Relaxed structures from a DFT study of interstitial Si in ZnS (F-43m)

They can include metastable forms and reference structures, such as a clean host or a free molecule. Learned potentials proposed many of the starting structures, and made any amorphous part.

A periodic cell (S27SiZn27, charge +2), relaxed in r2SCAN:
55
Lattice="-8.0852 0 8.0852 0 8.0852 8.0852 -8.0852 8.0852 0" pbc="T T T"
Zn -5.343 2.873 2.646
Zn -2.78 0.164 2.778
Zn -8.177 5.318 3.038
S -4.003 4.183 4.008
S -9.415 9.526 4.05
S -6.762 6.787 4.052
Zn -5.19 0.305 5.192
Zn -2.648 2.867 5.343
Zn -7.987 2.684 5.432
Zn -10.788 5.435 5.395
Zn -5.384 5.473 5.383
Zn -8.098 8.154 5.403
S -6.716 4.094 6.717
S -9.423 6.776 6.713
S -6.744 9.481 6.742
S -12.016 9.586 6.694
S -4.054 6.79 6.762
S -9.352 12.361 6.804
Zn -5.434 2.681 7.99
Zn -13.349 5.497 7.994
Zn -10.723 8.179 8.029
Zn -10.744 2.746 8.127
Zn -8.048 5.475 8.051
Zn -5.408 8.156 8.097
Zn -8.076 10.802 8.071
Zn -3.049 5.32 8.181
Zn -8.481 13.952 8.47
S -14.893 9.302 9.264
S -9.386 4.099 9.389
S -12.071 6.817 9.372
S -6.711 6.778 9.429
S -9.415 9.503 9.418
S -4.052 9.525 9.419
S -6.802 12.357 9.351
S -12.302 11.96 9.498
S -10.027 14.367 10.026
Zn -8.124 2.746 10.742
Zn -10.722 5.484 10.72
Zn -8.03 8.18 10.725
Zn -5.398 5.435 10.791
Zn -13.459 8.048 10.754
Zn -10.807 10.752 10.807
S -6.689 9.588 12.017
S -9.373 6.816 12.072
S -12.15 9.383 12.149
S -14.813 12.108 12.102
S -12.162 14.858 12.163
S -9.494 11.96 12.302
Zn -7.995 5.499 13.349
Zn -10.758 8.047 13.455
Zn -13.471 10.786 13.47
S -14.565 15.068 14.568
S -12.097 12.108 14.811
S -9.268 9.305 14.893
Si -15.949 16.065 15.946

A periodic cell (S27SiZn27, charge +4), relaxed in r2SCAN with forces of up to 0.11 eV/Å left:
55
Lattice="-8.0852 0 8.0852 0 8.0852 8.0852 -8.0852 8.0852 0" pbc="T T T"
Zn -2.839 0.183 2.839
Zn -5.297 2.651 2.79
Zn -7.962 5.379 2.93
S -4.042 4.109 4.045
S -9.408 9.466 4.05
S -6.706 6.837 4.071
Zn -5.266 0.169 5.265
Zn -2.791 2.648 5.296
Zn -8.008 2.813 5.364
Zn -10.752 5.458 5.424
Zn -5.396 5.455 5.395
Zn -8.092 8.124 5.431
S -6.738 4.123 6.737
S -9.428 6.787 6.743
S -4.068 6.837 6.706
S -6.705 9.459 6.709
S -9.437 12.14 6.727
S -12.124 9.467 6.761
Zn -2.939 5.361 7.947
Zn -5.369 2.808 8.005
Si -8.085 0.172 8.088
Zn -8.084 5.475 8.084
Zn -10.744 8.124 8.078
Zn -5.429 8.124 8.092
Zn -8.084 10.579 8.085
Zn -8.101 13.381 8.101
Zn -10.802 2.809 8.163
Zn -13.251 5.385 8.196
S -14.906 9.442 9.346
S -9.306 14.999 9.306
S -9.429 4.122 9.43
S -6.741 6.788 9.429
S -4.047 9.468 9.41
S -6.725 12.145 9.443
S -12.142 12.161 9.447
S -12.101 6.832 9.463
S -9.463 9.458 9.464
Zn -5.424 5.456 10.748
Zn -8.078 8.126 10.742
Zn -8.165 2.808 10.802
Zn -10.774 5.452 10.773
Zn -13.438 8.126 10.814
Zn -10.776 10.836 10.775
S -9.46 6.833 12.101
S -12.124 9.511 12.126
S -6.76 9.468 12.126
S -14.808 12.159 12.115
S -9.447 12.167 12.141
S -12.132 14.823 12.131
Zn -8.202 5.378 13.246
Zn -10.813 8.127 13.437
Zn -13.477 10.832 13.476
S -12.115 12.16 14.809
S -9.341 9.442 14.909
S -14.947 14.997 14.951

A periodic cell (S27SiZn27), relaxed in r2SCAN with forces of up to 0.21 eV/Å left:
55
Lattice="-8.0852 0 8.0852 0 8.0852 8.0852 -8.0852 8.0852 0" pbc="T T T"
Zn -2.8 5.452 2.756
Zn -0.301 2.954 2.994
S -4.039 3.982 4.046
S -6.727 6.731 4.019
S -9.449 9.33 4.056
Zn -5.33 5.453 5.284
Zn -8.056 8.014 5.423
Zn -10.785 10.72 5.385
Zn -5.392 10.745 5.455
Zn -8.132 13.493 5.464
S -6.675 4.109 6.524
S -4.006 6.718 6.715
S -12.116 9.332 6.724
S -9.44 12.053 6.732
S -9.415 6.661 6.751
S -6.734 9.365 6.77
Zn -5.089 2.956 7.789
Zn -0.099 8.045 7.996
Zn -10.708 13.492 8.042
Zn -8.08 5.235 8.091
Zn -10.75 8.008 8.111
Zn -5.397 7.991 8.094
Zn -8.078 10.74 8.097
Zn -2.735 10.751 8.114
Zn -5.4 13.467 8.096
S -6.843 2.999 9.329
S -6.741 6.619 9.432
S -12.152 6.73 9.448
Si -14.829 9.056 9.43
S -9.409 9.36 9.435
S -4.07 9.363 9.432
S -11.946 12.149 9.41
S -6.732 12.091 9.435
S -9.439 14.779 9.427
S -9.648 4.109 9.494
Zn -8.079 7.992 10.774
Zn -10.712 10.749 10.78
Zn -5.398 10.738 10.778
Zn -13.5 13.312 10.76
Zn -8.074 13.463 10.772
Zn -10.821 16.09 10.753
Zn -13.363 8.128 10.892
S -6.739 9.358 12.107
S -9.407 12.114 12.129
S -12.149 14.734 12.107
S -9.456 6.721 12.166
S -12.061 9.475 12.191
S -14.851 12.146 12.312
Zn -8.056 10.752 13.435
Zn -13.501 16.088 13.44
Zn -10.755 8.118 13.502
Zn -10.785 13.439 13.478
S -9.445 9.475 14.809
S -14.835 14.782 14.819
S -12.135 12.108 14.852

A periodic cell (S27SiZn27, charge -2), relaxed in r2SCAN with forces of up to 0.12 eV/Å left:
55
Lattice="-8.0852 0 8.0852 0 8.0852 8.0852 -8.0852 8.0852 0" pbc="T T T"
Zn -2.843 2.803 0.051
Zn -0.366 0.376 0.389
Zn -5.422 8.056 2.742
Zn -0.051 2.857 2.902
S -4.019 4.018 4.001
S -9.412 9.365 4.029
S -6.733 6.628 4.059
Zn -10.712 10.78 5.336
Zn -5.413 5.262 5.409
Zn -8.062 8.029 5.384
Zn -2.787 8.044 5.395
S -11.921 9.331 6.55
S -6.719 3.904 6.745
S -9.376 6.615 6.7
S -4.064 6.622 6.74
S -6.7 9.382 6.716
S -9.406 12.094 6.685
S -6.867 0.527 6.978
Zn -13.537 5.506 8.041
Zn -10.739 8.02 8.004
Zn -13.549 10.369 7.972
Zn -8.059 10.765 8.048
Zn -8.051 5.273 8.059
Zn -5.379 8.025 8.078
Zn -10.805 13.333 8.069
S -12.132 11.893 9.329
S -6.697 6.616 9.396
S -12.142 6.783 9.424
S -9.38 9.352 9.367
S -4.019 9.362 9.424
S -6.688 12.085 9.381
S -9.338 14.662 9.351
S -9.469 4.054 9.474
S -14.899 9.561 9.821
Zn -10.621 16.122 10.632
Zn -8.032 8.02 10.73
Zn -5.361 10.779 10.705
Zn -13.403 13.321 10.696
Zn -10.833 5.457 10.75
Zn -10.72 10.71 10.754
Zn -8.053 13.319 10.803
S -11.781 14.563 11.818
S -6.568 9.319 11.922
S -9.506 6.778 12.073
S -12.145 9.418 12.124
S -9.274 11.873 12.154
S -14.791 12.2 12.189
Zn -13.111 15.932 13.088
Zn -10.65 13.29 13.407
Zn -8.162 5.566 13.528
Zn -13.458 10.807 13.468
Zn -7.903 10.304 13.624
Si -14.491 14.727 14.429
S -12.129 12.159 14.801
S -9.787 9.485 14.88

A periodic cell (S27SiZn27, charge -1, atomic moments summing to 0.5 μB), relaxed in r2SCAN with forces of up to 0.16 eV/Å left:
55
Lattice="-8.0852 0 8.0852 0 8.0852 8.0852 -8.0852 8.0852 0" pbc="T T T"
Zn -0.326 0.282 0.331
Zn -5.4 8.038 2.748
Zn -8.141 10.856 2.837
S -4.008 4.003 4.002
S -9.419 9.341 4.03
S -6.722 6.628 4.06
Zn -13.187 8.081 5.105
Zn -10.675 10.795 5.33
Zn -5.401 5.256 5.399
Zn -8.061 8.016 5.385
Zn -2.765 8.034 5.392
S -11.896 9.392 6.618
S -6.723 3.891 6.738
S -9.386 6.623 6.711
S -4.062 6.626 6.724
S -6.711 9.374 6.712
S -9.378 12.114 6.675
S -6.802 0.504 6.857
Zn -10.704 8.032 8.036
Zn -13.517 10.465 8.02
Zn -8.04 10.781 8.035
Zn -10.789 13.353 8.039
Zn -8.058 5.267 8.056
Zn -13.414 5.467 8.092
Zn -5.388 8.014 8.061
Zn -2.815 10.836 8.134
S -12.12 11.947 9.344
S -6.708 6.616 9.39
S -4.025 9.336 9.418
S -9.372 9.396 9.372
S -6.675 12.104 9.378
S -9.401 14.674 9.413
S -9.457 4.017 9.457
S -12.089 6.777 9.45
S -14.885 9.487 9.736
Zn -8.045 8.023 10.696
Zn -5.337 10.783 10.677
Zn -13.433 13.327 10.699
Zn -10.715 16.092 10.718
Zn -10.796 5.415 10.76
Zn -10.733 10.718 10.753
Zn -8.036 13.34 10.797
S -6.619 9.369 11.899
S -11.965 14.629 11.979
S -9.483 6.774 12.062
S -12.127 9.408 12.121
S -9.319 11.934 12.144
S -14.806 12.129 12.141
Zn -8.127 5.491 13.4
Zn -10.685 13.321 13.437
Zn -7.98 10.433 13.545
Zn -13.466 10.772 13.463
Si -14.586 14.635 14.567
S -12.124 12.111 14.805
S -9.718 9.459 14.874

A periodic cell (S27SiZn27, charge +1, atomic moments summing to 0.6 μB), relaxed in r2SCAN with forces of up to 0.14 eV/Å left:
55
Lattice="-8.0852 0 8.0852 0 8.0852 8.0852 -8.0852 8.0852 0" pbc="T T T"
Zn -5.53 5.522 0.044
Zn -7.926 5.486 2.541
Zn -0.119 2.683 2.648
Zn -5.395 2.693 2.704
Zn -2.749 5.407 2.695
S -4.07 4.043 4.045
S -6.736 6.769 4.045
S -9.49 9.416 4.053
Zn -9.774 5.337 5.327
Zn -7.948 2.598 5.419
Zn -2.741 2.705 5.397
Zn -5.399 5.402 5.388
Zn -0.099 5.399 5.399
Zn -8.069 8.148 5.363
Zn -2.745 8.082 5.39
Zn -5.603 10.669 5.362
Zn -13.546 8.098 5.482
S -4.071 6.737 6.749
S -6.734 4.046 6.758
S -9.314 6.829 6.845
S -12.157 9.43 6.752
S -6.807 9.396 6.807
S -9.478 12.112 6.752
Zn -2.723 5.397 8.076
Zn -10.848 8.123 8.119
Zn -5.413 8.063 8.105
Zn -0.101 8.16 8.084
Zn -13.488 10.779 8.105
Zn -8.153 10.788 8.121
Zn -2.76 10.783 8.071
Zn -8.045 5.369 8.157
S -9.513 4.059 9.395
S -12.173 6.753 9.43
S -14.877 9.447 9.428
S -4.065 9.405 9.44
S -12.151 12.14 9.426
S -6.7 12.093 9.387
S -9.462 14.825 9.435
S -6.763 6.742 9.474
S -9.496 9.437 9.466
Zn -5.497 5.337 10.759
Zn -13.504 8.122 10.761
Zn -8.142 8.093 10.791
Zn -2.707 8.082 10.776
Zn -10.831 10.84 10.839
S -9.009 11.968 11.886
S -9.491 6.744 12.125
S -12.18 9.423 12.149
S -6.697 9.356 12.107
S -14.981 12.099 12.12
S -12.249 14.846 12.176
Si -11.905 12.676 12.849
S -9.492 9.492 14.776
S -14.951 14.86 14.834
S -12.432 12.088 14.93

A periodic cell (S27SiZn27, charge +3, atomic moments summing to 0.6 μB), relaxed in r2SCAN:
55
Lattice="-8.0852 0 8.0852 0 8.0852 8.0852 -8.0852 8.0852 0" pbc="T T T"
Zn -2.685 2.744 0.072
Zn -0.074 2.745 2.687
Zn -5.376 8.084 2.711
Zn -5.332 2.753 2.758
Zn -2.853 0.184 2.852
Zn -8.117 5.444 2.907
S -4.042 4.16 4.043
S -6.744 6.816 4.077
S -9.435 9.507 4.085
Zn -5.235 0.182 5.236
Zn -2.759 2.752 5.327
Zn -8.015 2.745 5.401
Zn -10.762 5.432 5.409
Zn -5.416 5.462 5.417
Zn -8.106 8.145 5.43
S -9.437 6.775 6.733
S -4.074 6.819 6.744
S -12.087 9.506 6.737
S -6.729 9.479 6.731
S -6.751 4.097 6.751
S -9.404 12.262 6.766
Zn -5.4 2.746 8.011
Zn -13.263 5.446 8.05
Zn -2.909 5.442 8.113
Zn -8.086 5.471 8.086
Zn -10.741 8.143 8.066
Zn -5.43 8.146 8.106
Zn -8.089 10.7 8.083
Zn -8.084 13.615 8.086
Si -8.089 16.122 8.091
S -14.934 9.332 9.322
S -9.42 4.095 9.421
S -12.096 6.816 9.428
S -6.732 6.776 9.438
S -9.441 9.478 9.442
S -4.082 9.508 9.437
S -6.764 12.259 9.406
S -12.177 12.101 9.452
S -9.565 14.967 9.564
Zn -8.065 8.144 10.74
Zn -5.409 5.432 10.761
Zn -10.753 5.463 10.754
Zn -10.786 10.801 10.785
S -9.427 6.819 12.098
S -12.13 9.453 12.124
S -6.736 9.506 12.092
S -14.802 12.1 12.078
S -12.127 14.817 12.129
S -9.451 12.102 12.178
Zn -8.053 5.443 13.261
Zn -10.802 8.088 13.454
Zn -13.471 10.799 13.469
S -14.693 14.964 14.689
S -12.078 12.1 14.804
S -9.321 9.327 14.935

A periodic cell (S27SiZn27, charge +1, atomic moments summing to 0.5 μB), relaxed in r2SCAN with forces of up to 0.13 eV/Å left:
55
Lattice="-8.0852 0 8.0852 0 8.0852 8.0852 -8.0852 8.0852 0" pbc="T T T"
Zn -0.128 0.172 0.052
Zn -5.461 5.306 0.413
Zn -2.595 0.142 2.482
Zn -2.702 5.408 2.718
Zn -5.441 8.132 2.706
Zn -5.398 2.62 2.776
S -4.065 4.044 4.03
S -6.773 6.748 4.018
S -9.438 9.474 3.977
Zn -10.693 5.499 5.241
Zn -13.077 8.244 5.189
Zn -2.722 2.692 5.336
Zn -8.112 8.128 5.341
Zn -5.487 10.782 5.32
Zn -8.054 2.694 5.384
Zn -0.193 5.223 5.354
Zn -5.414 5.416 5.362
Zn -2.742 8.094 5.388
S -6.75 4.062 6.715
S -4.068 6.736 6.725
S -9.445 6.767 6.702
S -6.769 9.446 6.711
S -12.076 9.485 6.774
S -9.535 12.02 6.762
S -7.252 14.397 7.263
Zn -10.832 2.807 8.037
Zn -8.087 5.436 8.041
Zn -5.41 8.107 8.047
Zn -5.404 2.744 8.053
Zn -2.735 5.39 8.072
Zn -10.776 8.085 8.083
Zn -8.142 10.728 8.091
S -4.077 9.518 9.343
S -9.48 4.109 9.372
S -6.743 6.755 9.404
S -14.827 9.462 9.389
S -12.138 12.11 9.425
S -9.444 14.817 9.387
S -12.136 6.773 9.482
S -9.446 9.382 9.478
S -6.827 11.96 9.581
Zn -8.136 2.716 10.677
Zn -5.392 5.414 10.722
Zn -8.075 8.05 10.799
Zn -10.8 10.776 10.77
Zn -8.138 13.486 10.786
S -11.914 14.863 11.809
S -14.896 12.12 12.032
S -12.162 9.453 12.133
S -9.43 12.083 12.124
S -9.447 6.732 12.165
S -6.711 9.331 12.2
Si -13.709 14.21 13.973
S -12.309 12.349 14.712
S -9.508 9.508 14.788

A periodic cell (S27SiZn27, charge +1, atomic moments summing to 0.5 μB), relaxed in r2SCAN with forces of up to 0.22 eV/Å left:
55
Lattice="-8.0852 0 8.0852 0 8.0852 8.0852 -8.0852 8.0852 0" pbc="T T T"
Zn -8.04 8.038 0.002
Si -4.838 3.706 1.219
Zn -2.853 5.264 2.613
Zn -2.703 0.132 2.674
Zn -8.112 5.522 2.772
Zn -5.563 2.667 3.4
S -9.434 9.493 4.038
S -6.688 6.774 4.058
S -4.03 4.054 4.315
Zn -10.643 5.509 5.16
Zn -0.024 5.339 5.346
Zn -2.712 8.024 5.333
Zn -8.066 8.147 5.357
Zn -5.433 5.466 5.521
Zn -10.714 10.759 5.523
S -6.775 4.018 6.747
S -9.41 6.767 6.67
S -12.145 9.391 6.744
S -6.705 9.493 6.683
S -4.028 6.765 6.795
S -9.376 12.121 6.819
Zn -13.094 5.492 7.696
Zn -10.739 8.102 8.045
Zn -5.453 8.095 8.025
Zn -5.393 2.695 8.08
Zn -8.111 5.419 8.051
Zn -8.1 10.679 8.089
Zn -10.773 13.48 8.112
S -4.16 9.57 9.33
S -9.448 4.031 9.367
S -6.749 6.734 9.398
S -12.113 6.801 9.372
S -14.835 9.426 9.409
S -9.441 9.37 9.438
S -12.124 12.109 9.419
S -9.455 14.867 9.456
S -6.955 11.8 9.817
Zn -8.093 2.72 10.725
Zn -5.389 5.398 10.729
Zn -13.474 8.115 10.73
Zn -10.778 10.767 10.748
Zn -8.174 7.963 10.761
S -12.126 14.888 12.026
S -9.516 6.598 12.085
S -12.108 9.39 12.082
S -14.827 12.127 12.062
S -9.382 12.096 12.057
S -6.876 9.19 12.301
Zn -13.452 10.788 13.352
Zn -8.141 10.769 13.509
Zn -13.449 16.058 13.543
S -11.901 12.111 14.454
S -9.412 9.309 14.785
S -14.822 14.689 14.846
Zn -10.657 10.806 15.963

A periodic cell (S27SiZn27), relaxed in r2SCAN with forces of up to 0.19 eV/Å left:
55
Lattice="-8.0852 0 8.0852 0 8.0852 8.0852 -8.0852 8.0852 0" pbc="T T T"
S -5.302 6.312 1.86
Zn -5.348 2.73 2.661
Zn -8.055 5.374 2.709
Zn -10.706 8.102 2.684
Zn -5.633 8.31 2.935
S -3.975 4.087 3.971
S -9.381 9.454 4.045
S -6.87 6.762 4.224
Zn -2.658 2.786 5.298
Zn -5.334 5.417 5.341
Zn -8.048 2.696 5.377
Zn -10.721 5.434 5.383
Zn -8.111 8.167 5.491
S -12.15 9.569 6.591
S -6.698 4.066 6.687
S -4.003 6.729 6.74
S -9.38 6.753 6.736
S -9.4 12.122 6.722
S -6.67 9.45 6.756
Zn -10.835 8.24 7.835
Zn -5.616 13.306 7.939
Zn -5.348 2.777 8.047
Zn -8.17 10.667 8.047
Zn -10.694 2.673 8.122
Zn -8.02 5.402 8.065
Zn -16.099 8.092 8.084
Zn -5.342 8.087 8.093
Zn -10.718 13.495 8.079
Si -11.481 6.645 9.292
S -9.222 3.913 9.408
S -6.695 6.74 9.435
S -9.48 9.377 9.419
S -3.989 9.428 9.437
S -14.761 9.491 9.386
S -6.877 11.941 9.399
S -12.079 12.145 9.424
S -9.358 14.825 9.428
Zn -10.454 5.285 10.813
Zn -8.07 8.089 10.761
Zn -16.043 10.752 10.826
Zn -10.761 10.778 10.762
Zn -13.424 13.496 10.777
S -6.718 9.453 12.076
S -9.428 12.106 12.132
S -12.07 14.839 12.114
S -9.309 6.735 12.204
S -12.079 9.425 12.165
S -14.721 12.122 12.161
Zn -5.361 8.123 13.399
Zn -10.719 8.056 13.498
Zn -13.382 10.812 13.533
Zn -16.096 13.454 13.5
S -9.381 9.423 14.819
S -14.778 14.861 14.758
S -12.04 12.165 14.891

A periodic cell (S27SiZn27), relaxed in r2SCAN with forces of up to 0.17 eV/Å left:
55
Lattice="-8.0852 0 8.0852 0 8.0852 8.0852 -8.0852 8.0852 0" pbc="T T T"
Zn -7.96 5.321 2.647
Zn -5.374 2.682 2.74
Zn -9.592 7.856 2.975
S -4.047 4.069 4.036
S -6.759 6.775 4.04
S -9.205 9.666 4.205
Zn -5.521 0.173 5.405
Zn -2.691 2.806 5.44
Zn -5.401 5.415 5.376
Zn -0.065 5.398 5.448
Zn -5.41 10.793 5.397
Zn -8.005 8.147 5.494
S -6.792 4.079 6.695
S -9.508 6.785 6.656
S -4.079 6.776 6.694
S -12.139 9.469 6.688
S -6.712 9.478 6.822
S -9.535 12.232 6.832
Zn -7.92 0.147 7.897
Zn -5.405 2.738 8.007
Zn -8.191 5.418 8.007
Zn -10.823 8.127 8.065
Zn -5.415 8.066 8.106
Zn -2.71 10.739 8.116
Zn -8.148 10.858 8.063
Zn -2.87 5.69 8.37
S -8.925 14.715 9.116
S -9.469 4.051 9.41
S -6.862 6.725 9.385
S -12.153 6.764 9.418
S -14.804 9.501 9.394
S -9.47 9.456 9.41
S -12.204 12.068 9.428
S -6.651 12.051 9.414
S -4.067 9.36 9.522
Si -3.516 7.227 10.363
Zn -8.04 2.795 10.722
Zn -5.597 5.277 10.687
Zn -10.802 5.425 10.762
Zn -13.495 8.129 10.754
Zn -8.15 8.095 10.756
Zn -10.827 10.784 10.757
S -9.507 12.23 12.044
S -9.454 6.74 12.126
S -12.151 9.446 12.126
S -6.849 9.501 12.098
S -14.887 12.119 12.183
S -12.578 14.707 12.266
Zn -8.187 10.893 13.417
Zn -10.895 13.537 13.419
Zn -10.798 8.104 13.453
S -9.449 9.477 14.78
S -12.121 12.096 14.843
S -14.765 14.828 14.755
Zn -13.48 13.488 16.154

A periodic cell (S27SiZn27, charge -1, atomic moments summing to 0.5 μB), relaxed in r2SCAN with forces of up to 0.17 eV/Å left:
55
Lattice="-8.0852 0 8.0852 0 8.0852 8.0852 -8.0852 8.0852 0" pbc="T T T"
Zn -5.403 7.968 2.588
Zn -5.338 2.691 2.701
Zn -10.705 8.108 2.696
S -6.796 6.556 3.966
S -3.971 4.011 4.051
S -9.341 9.422 4.057
S -5.422 9.092 4.733
Zn -10.723 5.426 5.389
Zn -5.347 5.405 5.351
Zn -13.432 8.105 5.406
Zn -7.919 8.106 5.384
Zn -10.701 10.771 5.402
Zn -5.645 11.05 5.699
S -6.707 4.034 6.696
S -9.369 6.746 6.728
S -4.003 6.784 6.671
S -12.058 9.422 6.752
S -9.411 12.15 6.769
S -6.949 9.494 7.042
Zn -5.349 2.712 8.047
Zn -2.689 5.497 8
Zn -5.364 8.128 8.028
Zn -10.7 2.648 8.083
Zn -13.411 5.353 8.098
Zn -8.039 5.385 8.067
Zn -16.101 8.079 8.103
Zn -10.704 8.081 8.116
Zn -8.225 10.85 8.286
S -12.155 12.275 9.308
S -9.336 3.983 9.42
S -12.033 6.635 9.399
S -6.708 6.763 9.398
S -14.751 9.424 9.389
S -3.992 9.419 9.429
S -9.401 14.823 9.414
S -9.468 9.437 9.53
S -6.689 12.12 9.454
Zn -10.931 10.994 10.714
Zn -8.128 13.397 10.744
Zn -10.68 5.337 10.78
Zn -5.357 5.482 10.756
Zn -8.055 8.082 10.774
Zn -16.047 10.759 10.807
Si -11.661 9.187 11.815
S -9.238 6.573 12.101
S -6.698 9.425 12.13
S -9.443 12.125 12.121
S -14.759 12.209 12.099
S -12.075 14.852 12.133
Zn -10.55 8 13.399
Zn -8.086 10.777 13.455
Zn -16.074 13.436 13.528
S -9.339 9.387 14.849
S -12.043 12.122 14.846
S -14.739 14.799 14.85

A periodic cell (S27SiZn27, charge +1, atomic moments summing to 0.6 μB), relaxed in r2SCAN with forces of up to 0.17 eV/Å left:
55
Lattice="-8.0852 0 8.0852 0 8.0852 8.0852 -8.0852 8.0852 0" pbc="T T T"
Zn -5.393 5.45 0.057
Zn -5.369 2.684 2.686
Zn -2.669 5.383 2.724
Zn -5.413 8.046 2.708
S -4.017 4.01 4.033
S -6.748 6.586 4.033
S -9.448 9.4 4.064
Si -6.379 9.586 4.802
Zn -8.269 7.821 5.338
Zn -8.049 2.688 5.39
Zn -5.367 5.316 5.402
Zn -10.722 5.411 5.363
Zn -13.446 8.099 5.395
Zn -10.786 10.773 5.402
S -4.01 6.695 6.705
S -9.386 12.117 6.696
S -6.724 4.014 6.763
S -9.48 6.649 6.831
S -12.097 9.415 6.755
S -6.914 9.144 6.894
Zn -10.707 2.664 8.12
Zn -8.053 5.341 8.13
Zn -5.28 8.008 8.108
Zn -16.144 8.093 8.096
Zn -10.791 8.087 8.13
Zn -13.444 10.775 8.082
Zn -8.121 10.792 8.092
Zn -10.731 13.463 8.053
S -6.735 6.769 9.398
S -14.784 9.426 9.43
S -9.416 9.421 9.447
S -4.014 9.421 9.416
S -12.091 12.134 9.411
S -6.709 12.077 9.391
S -9.397 14.794 9.417
S -9.402 4.008 9.489
S -12.114 6.734 9.491
Zn -5.282 5.542 10.652
Zn -2.662 8.077 10.741
Zn -10.735 10.804 10.736
Zn -8.089 13.385 10.725
Zn -8.058 8.098 10.794
Zn -16.112 10.761 10.812
S -14.866 12.441 11.962
S -9.441 6.774 12.125
S -12.052 9.427 12.142
S -6.704 9.426 12.128
S -9.421 12.093 12.133
S -12.074 14.842 12.132
Zn -13.241 11.514 13.299
Zn -8.103 5.501 13.498
Zn -10.735 8.09 13.517
S -9.393 9.433 14.836
S -14.787 14.839 14.842
S -12.004 12.239 14.943

A periodic cell (S27SiZn27), relaxed in r2SCAN with forces of up to 0.17 eV/Å left:
55
Lattice="-8.0852 0 8.0852 0 8.0852 8.0852 -8.0852 8.0852 0" pbc="T T T"
Zn -0.041 0.025 0.02
Zn -2.71 2.736 0.056
Zn -5.379 5.383 0.051
Zn -5.412 8.105 2.724
Zn -8.081 10.783 2.72
Zn -5.381 2.691 2.759
Zn -2.704 5.412 2.766
S -9.487 9.263 3.891
S -6.802 6.774 4.043
S -4.13 4.102 4.079
Zn -2.867 2.541 5.158
Zn -8.092 2.737 5.437
Zn -10.782 5.412 5.428
Zn -5.489 5.446 5.411
Zn -8.133 8.135 5.409
Zn -5.444 10.832 5.427
S -8.941 11.718 5.438
Zn -13.437 8.134 5.472
S -4.208 6.891 6.701
S -6.76 4.074 6.796
S -9.437 6.749 6.78
S -12.07 9.476 6.817
S -6.822 9.501 6.777
Si -9.578 12.058 7.35
Zn -2.959 5.558 8.005
Zn -5.402 2.747 8.135
Zn -5.5 8.2 8.098
Zn -8.102 5.428 8.152
Zn -10.754 8.07 8.166
Zn -8.06 10.702 8.385
S -14.831 9.432 9.433
S -4.078 9.446 9.447
S -9.468 14.787 9.372
S -9.445 4.066 9.499
S -12.142 6.742 9.482
S -6.748 6.789 9.47
S -6.672 12.145 9.545
S -12.139 12.163 9.469
S -9.473 9.338 9.619
Zn -5.305 5.495 10.734
Zn -2.757 7.992 10.682
Zn -10.81 10.817 10.835
Zn -8.123 13.498 10.778
Zn -8.063 8.087 10.886
S -14.653 12.18 11.987
S -9.492 6.825 12.18
S -6.722 9.443 12.217
S -12.184 9.475 12.157
S -9.437 12.148 12.163
S -12.126 14.856 12.183
Zn -7.862 5.641 13.233
Zn -10.832 8.186 13.515
S -9.453 9.475 14.862
S -12.134 12.139 14.854
S -14.804 14.84 14.87

A periodic cell (S27SiZn27), relaxed in r2SCAN with forces of up to 0.32 eV/Å left:
55
Lattice="-8.0852 0 8.0852 0 8.0852 8.0852 -8.0852 8.0852 0" pbc="T T T"
Zn -2.66 0.009 2.668
Zn -8.012 10.698 2.764
S -6.568 6.691 3.861
S -4.001 4.051 3.963
S -9.42 9.415 4.03
Zn -7.822 8.031 5.139
Zn -2.693 2.719 5.345
Zn -5.299 5.407 5.326
Zn -5.462 10.715 5.3
Zn -5.415 0.049 5.387
Zn -8.079 2.742 5.354
Si -9.378 7.454 6.646
S -6.685 4.086 6.652
S -4.019 6.771 6.693
S -6.731 9.425 6.697
S -12.258 9.594 6.689
S -9.437 12.141 6.702
S -9.898 5.567 7.203
Zn -8.072 0.043 8.037
Zn -13.427 5.407 8.025
Zn -2.689 5.426 8.044
Zn -5.385 8.103 8.036
Zn -8.075 10.807 8.035
Zn -10.783 2.7 8.084
Zn -5.437 2.797 8.09
Zn -10.852 8.434 8.098
Zn -7.905 5.148 8.253
S -12.047 6.777 9.321
S -6.762 6.765 9.406
S -14.792 9.44 9.4
S -4.042 9.4 9.419
S -6.696 12.128 9.364
S -12.136 12.2 9.424
S -9.41 14.842 9.384
S -9.411 9.574 9.504
S -9.385 3.877 9.579
Zn -13.361 8.095 10.643
Zn -10.744 5.416 10.7
Zn -5.381 10.792 10.738
Zn -8.035 13.495 10.676
Zn -5.392 5.46 10.775
Zn -8.116 8.127 10.768
Zn -10.797 10.87 10.786
S -9.375 12.166 12.048
S -9.431 6.75 12.098
S -12.117 9.446 12.069
S -6.737 9.452 12.089
S -14.813 12.161 12.101
S -12.11 14.853 12.146
Zn -10.949 13.241 13.297
Zn -10.762 8.134 13.43
Zn -8.09 5.416 13.451
S -9.417 9.473 14.784
S -12.275 11.96 14.774
S -14.816 14.834 14.796
